formula  symmetry  system  functional  remark  result  measured
GGG (gadolinium gallium garnet)  -  -  BEEF-vdW  -  elastic tensor component C33 241 GPa; elastic tensor component C44 79.9 GPa; elastic tensor component C66 79.9 GPa  C44 90.2 GPa (garnet, single crystal, 293 K, sample labelled [100])
C14 ScFe₂  No. 194  -  HSEsol  -  magnetization M 1.34 Bohr magnetons per atom  net moment 0.967 μB/atom (at 4.2 K, by magnetometry)
GdIn₃  No. 221  -  rVV10  in its own antiferromagnetic order  magnetization M 0.00 Bohr magnetons per atom  -
CdO  Fm-3m  -  B3LYP  -  ΔEf -1.10 eV/atom  formation enthalpy -258.2 kJ/mol, or -1.338 eV/atom (monteponite)
YAu₂  No. 139  -  r2SCAN  -  mean atomic volume 20.9 A^3/atom  -
CsMnBr3  P63/mmc  -  PBE+U  -  bulk modulus B 11 GPa  -
tugarinovite (molybdenum dioxide)  -  -  HSE06+D3  -  computed Eg^dir 0.46 eV  -
tetragonal trinickel phosphide  -  based on the r2SCAN crystal structure  RPA  -  energy required to separate the solid into free neutral atoms 4.39 eV/atom  -
HfAu₃  No. 59  -  r2SCAN  -  mean atomic volume 17.9 A^3/atom  -
Mn₃Al₂Si₃O₁₂  No. 230  -  PBE0  -  elastic tensor component C33 304 GPa; elastic tensor component C44 91.8 GPa; elastic tensor component C66 91.8 GPa  C44 95 GPa (295 K, Brillouin scattering)
CdSb  Pbca  -  HSE06+D3  -  computed band gap Eg 0.56 eV  band gap 0.45 eV (298 K)
chalcopyrite cadmium germanium arsenide  -  -  LDA  -  aggregate shear modulus 31.1 GPa; aggregate Young's modulus 80.5 GPa; orientation-averaged Poisson's ratio 0.295; elastic tensor component C11 95.5 GPa; elastic tensor component C12 51.8 GPa; elastic tensor component C13 52.3 GPa  shear modulus 28 GPa, Young's modulus 76 GPa, Poisson's ratio 0.315, C11 98 GPa (single crystal), C12 60.5 GPa (single crystal), C13 59.7 GPa (chalcopyrite, single crystal, 290 K, ultrasonic wave velocity)
Eu₃Sb₄S₉  No. 62  -  HSE06  -  computed Eg^dir 0.85 eV  -
tetragonal sodium thiophosphate  No. 114  -  r2SCAN+rVV10  -  energy required to separate the solid into free neutral atoms 3.47 eV/atom  -
PbVO₂(SeO₃)F  No. 61  -  optB86b-vdW  -  ΔEf -1.83 eV/atom  -
rutile zinc fluoride  -  -  r2SCAN+D3  -  lattice constant a 4.689 Å; cell length c 3.122 Å  a = 4.703, c = 3.134 Å (296 K)
InCl3  C2/m  -  vdW-DF-cx  -  computed band gap Eg 3.49 eV  -
Ag₂Nb(S₂)(P₂S₆)  No. 62  -  PBE+D3  -  mean atomic volume 20.6 A^3/atom  volume 20.92 Å³/atom (diffraction)
fluorite-type barium fluoride  -  -  PBE0  -  computed Eg^dir 9.62 eV  smallest direct gap 11.0 eV (far-UV reflectance)
defect chalcopyrite mercury indium selenide  -  -  PBEsol  -  ΔEf -0.44 eV/atom  -
Tl₃TaS₄  No. 217  at the r2SCAN+rVV10 geometry  HSE06  -  computed band gap Eg 3.23 eV  band gap 2.6 eV
cadmoindite (cadmium indium sulfide)  -  -  PBEsol  -  mean atomic volume 22.8 A^3/atom  volume 22.48 Å³/atom (diffraction)
chalcopyrite zinc tin phosphide  -  -  LDA  without LO-TO splitting  highest Γ-point phonon frequency 358 1/cm  -
Cd4As2Br3  Pa-3  -  optB88-vdW  -  lattice constant a 12.778 Å  a = 12.625 Å (150 K, diffraction)
thenardite (sodium sulfate)  -  -  r2SCAN0  -  mean atomic volume 12.3 A^3/atom  volume 12.67 Å³/atom (diffraction)
Cu3Au-type Pd₃Sn  -  -  r2SCAN  -  energy required to separate the solid into free neutral atoms 4.39 eV/atom  -
BiCdO₂Cl  No. 11  -  LDA  -  mean atomic volume 17.8 A^3/atom  volume 18.65 Å³/atom (293 K, diffraction)
rutile manganese(II) fluoride  -  -  PBE+D3  D3 may have made this false  ΔEf -2.37 eV/atom  formation enthalpy -803 kJ/mol (298 K)
FeB-type MnB  Pnma  -  RPBE  -  spin contribution to the Mn magnetic moment 1.90 Bohr magnetons  -
NaCl-type lithium iodide  -  -  r2SCAN  -  bulk modulus B 20 GPa  bulk modulus 18.83 GPa (298 K, adiabatic)
niter (potassium nitrate)  -  -  B3LYP  -  computed Eg^dir 5.28 eV  -
copper aluminate spinel  -  -  r2SCAN+D4  in its own antiferromagnetic order  magnetization M 0.00 Bohr magnetons per atom  -